HSE06@PBE predicts that InKTe2 (I4/mcm) has a calculated lowest direct band-gap energy E_dir of 1.904 eV. PBEsol predicts that AlIn4P5 (Imm2) (under biaxial strain of -2.4% in the (100) plane) has a calculated lowest direct band-gap energy E_dir of 0.862 eV. In experiments on Al0.2In0.8P (P63mc), the band gap is 1.8 eV (nanostructure, 300 K, broad cathodoluminescence peak assigned to the shell). PBE+D3(BJ) predicts that MoSSe (P-6m2) (under biaxial strain of -1.6% in the (0001) plane) has a calculated lowest direct band-gap energy E_dir of 1.092 eV. HSE06@PBE gives SnGeO4 (P21212) a calculated lowest direct band-gap energy E_dir of 2.650 eV.